{"formula": "GeLi2O5Ti", "sg": "P4/nmm", "xc": "r²SCANh", "calculated lowest direct bandgap [eV]": 5.42}
{"formula": "AsSe2Tl", "sg": "P2_1/c", "xc": "revPBE+D3", "calculated lowest direct bandgap [eV]": 0.81}
{"formula": "tin selenohypodiphosphate (Sn2P2Se6)", "sg": "P2_1/c", "xc": "HSE06", "calculated lowest direct bandgap [eV]": 2.13, "expt.": "band gap = 1.73 eV (single crystal)"}
{"formula": "EuKS4Si", "sg": "P2_1", "xc": "PBE0", "calculated lowest direct bandgap [eV]": 1.89, "expt.": "band gap = 1.72 eV"}